Calculated properties

monoclinic Al6PAs5 (Pm), (001) plane strained biaxially by -4.5% by r2SCAN → computed VBM–CBM gap 1.2 eV
Cu8O3S (P-42m), +1% uniaxial strain along [110] by PBEsol → computed VBM–CBM gap 0.7 eV
SnSi9 (Cm) by HSE06@PBE → computed VBM–CBM gap 0.9 eV
HfGeTiSiO8 (I-4m2), at 20 GPa by HSE06 → computed VBM–CBM gap 3.7 eV
cubic Mg3Cd (Pm-3m) by PBEsol → computed VBM–CBM gap 0.0 eV
CaMn4O8 (R-3m), +1% biaxial strain in the (0001) plane by r2SCAN → computed VBM–CBM gap 0.0 eV
GeSSe, sheet by RPBE → computed VBM–CBM gap 0.2 eV
monoclinic HfSiN2O (Cm), with the lattice vectors of GeSiN2O by HSE06 → computed VBM–CBM gap 4.5 eV
trigonal NaFe2O3 (P-3m1) by r2SCAN (remark: not the ground state) → computed VBM–CBM gap 0.0 eV
B-Nb2O5 (C2/c) by HSE06@PBE → computed VBM–CBM gap 4.6 eV; vs observed: Nb2O5 (amorphous): band gap = 3.4 eV
tetragonal Ba2BiNbO6 (P4/mmm), pressurized to 8 GPa by PW91 → computed VBM–CBM gap 0.0 eV; vs observed: Ba2BiNbO6 (double perovskite, R-3): band gap = 2.8 eV (film, 300 K, UV-vis-NIR absorption)
monoclinic Pt2CoNi2Al5 (C2/m), uniaxially strained by -1.6% along [010] by WC → computed VBM–CBM gap 0.0 eV
hexagonal BaGeSi3O9 (P-6c2) by PBE → computed VBM–CBM gap 3.9 eV
Sr2H2ClBr (P4mm) by PBE → computed VBM–CBM gap 3.8 eV
trigonal Al4As3P (P3m1) by HSE06@PBE → computed VBM–CBM gap 2.3 eV
rhombohedral RbSbF6 (R-3) by revPBE+D3(BJ) → computed VBM–CBM gap 5.2 eV
trigonal BAlN2 (P3m1) by GW (G₀W₀@PBE) → computed VBM–CBM gap 5.6 eV
BiTaO4 (Cmmm), on the lattice of BiVO4 by HSEsol → computed VBM–CBM gap 2.2 eV; vs observed: unstrained BiTaO4 (P-1): band gap = 2.77 eV (powder, UV-visible diffuse reflectance)
monoclinic WGeSi (Cm), uniaxially strained by +1.6% along [001] by LDA → computed VBM–CBM gap 0.0 eV
orthorhombic MnPtPdNi (Pmmm) by LAK → computed VBM–CBM gap 0.0 eV
CdMnCl4, two-dimensional structure, biaxial strain ε∥ = +3.6% by PBEsol+U → computed VBM–CBM gap 3.5 eV
wurtzite AlN (P63mc), -0.5% uniaxial strain along [0001] by GW (G₀W₀@LDA) → computed VBM–CBM gap 5.8 eV; vs observed: unstrained AlN (wurtzite, P63mc): band gap = 6.0 eV (300 K)
trigonal CdZnTe2 (P3m1), uniaxially strained by +1.6% along [1-100], zero transverse strain by PBEsol → computed VBM–CBM gap 0.6 eV
monoclinic BaSrHfTiO6 (Cm) by PBE0 → computed VBM–CBM gap 4.7 eV
AgNbO3 (P4/mbm), -1% biaxial strain in the (001) plane by PBE → computed VBM–CBM gap 0.8 eV; vs observed: unstrained AgNbO3 (Pbcm): band gap = 2.8 eV (polycrystal, UV-vis absorption)
HfFeCo3Ni3 (P4mm) by PBEsol → computed VBM–CBM gap 0.0 eV
TaNb2N3 (P-62m) by optB88-vdW → computed VBM–CBM gap 0.0 eV
MgO, pressurized to 6 GPa by GW (G₀W₀@PBE) → computed VBM–CBM gap 7.8 eV; vs observed: MgO (Fm-3m) at ambient pressure: band gap = 7.6 eV
hexagonal GaBNP (P-6m2), pressurized to 1 GPa by HSE06@PBE → computed VBM–CBM gap 1.3 eV
NaLiS2 (P63/mmc), -3% biaxial strain in the (0001) plane by GW (G₀W₀@PBE) → computed VBM–CBM gap 2.2 eV
monoclinic GaAl5PSb4As (Pm) by HSE06@PBE → computed VBM–CBM gap 1.1 eV
cubic AgEuHfWO6 (F-43m), with the lattice vectors of NaEuHfWO6 by PBEsol → computed VBM–CBM gap 0.0 eV